[PBEsol] YSc₄N₅ (R3̄m, rhombohedral): unit cell dimension a = 3.219 Å, cell length c = 39.42 Å, theoretical density = 4.771 g cm⁻³, avg. NN distance rNN = 2.267 Å, distance from nitrogen to the closest atom in its first coordination shell = 2.256 Å, d_max from N to its first coordination shell = 2.355 Å
[PBE] Ta₂WCN₂ (Pm, monoclinic): unit cell dimension a = 5.187 Å, unit cell dimension b = 2.898 Å, cell length c = 5.252 Å, theoretical density = 14.16 g cm⁻³, avg. NN distance rNN = 2.087 Å, β angle of the conventional unit cell = 119.5 deg
[LDA] Pt₂NiCu₉ (P4/mmm, tetragonal), (110)-plane biaxial strain: -2%: unit cell dimension a = 3.615 Å, cell length c = 10.47 Å, theoretical density = 12.40 g cm⁻³, avg. NN distance rNN = 2.468 Å, distance from nickel to the closest atom in its first coordination shell = 2.434 Å, d_max from Ni to its first coordination shell = 2.610 Å
[r2SCAN+rVV10] Sn2PtS3Se3 (Cm), +2.4% biaxial strain in the (001) plane: unit cell dimension a = 19.57 Å, unit cell dimension b = 3.792 Å, cell length c = 5.715 Å, theoretical density = 5.995 g cm⁻³, avg. NN distance rNN = 2.544 Å, distance from selenium to the closest atom in its first coordination shell = 2.523 Å
[PBE] SiGe (Pmma, orthorhombic), (100)-plane biaxial strain: -1.2%: unit cell dimension a = 3.988 Å, unit cell dimension b = 3.927 Å, cell length c = 5.539 Å, theoretical density = 3.857 g cm⁻³, avg. NN distance rNN = 2.396 Å, distance from germanium to the closest atom in its first coordination shell = 2.409 Å
[PBE+U] Hg₃Ni₃B₄O₁₂ (R3, rhombohedral): unit cell dimension a = 8.524 Å, cell length c = 13.13 Å
[PBE] V₂B₃ (Cmcm, orthorhombic): unit cell dimension a = 3.038 Å, unit cell dimension b = 18.41 Å, cell length c = 2.980 Å, theoretical density = 5.352 g cm⁻³, avg. NN distance rNN = 1.946 Å, distance from vanadium to the closest atom in its first coordination shell = 2.211 Å; vs experimental value: a = 3.06, b = 18.429, c = 2.984 Å (diffraction, on the paper's own axes)
[r2SCAN] perovskite barium zirconium sulfide (Pnma, orthorhombic), (100)-plane biaxial strain: +1%: unit cell dimension a = 8.689 Å, unit cell dimension b = 3.939 Å, cell length c = 14.59 Å, theoretical density = 4.321 g cm⁻³, avg. NN distance rNN = 2.664 Å, distance from barium to the closest atom in its first coordination shell = 3.197 Å; vs experimental value: BaZrS3 (orthorhombic distorted perovskite (GdFeO3 type), Pnma): a = 7.053, b = 9.973 Å (powder, Pnma setting, X-ray diffraction, on the paper's own axes)
[PBE] NdVGa3 (P63/mmc): unit cell dimension a = 6.326 Å, cell length c = 5.629 Å
[r2SCAN] Sb (antimony) (Pm3̄m, cubic) (remark: doubtful: the k-mesh, or the interpolation on it, may be too coarse): unit cell dimension a = 3.094 Å, theoretical density = 6.826 g cm⁻³, avg. NN distance rNN = 3.094 Å, distance from antimony to the closest atom in its first coordination shell = 3.094 Å, d_max from Sb to its first coordination shell = 3.094 Å; vs experimental value: a = 3.16 Å (diffraction); Sb (A7, R-3m): density 6.62 g/cm³
[PBE] InAg₇O₄ (C2/m, monoclinic), under 10 GPa pressure: unit cell dimension a = 6.358 Å, unit cell dimension b = 5.838 Å, cell length c = 11.04 Å, theoretical density = 7.990 g cm⁻³, avg. NN distance rNN = 2.077 Å, distance from indium to the closest atom in its first coordination shell = 2.239 Å
[PBE+D3(BJ)] demicheleite-(Br) (bismuth sulfobromide) (Pnma, orthorhombic), (100)-plane biaxial strain: +3%: unit cell dimension a = 7.952 Å, unit cell dimension b = 4.176 Å, cell length c = 10.02 Å, theoretical density = 6.407 g cm⁻³, avg. NN distance rNN = 2.767 Å, distance from bismuth to the closest atom in its first coordination shell = 2.619 Å; vs experimental value: BiSBr (Pnma): a = 8.155, b = 4.064, c = 9.86 Å (powder X-ray diffraction, on the paper's own axes); unstrained BiSBr (Pnma): density 6.83 g/cm³ (298 K, X-ray)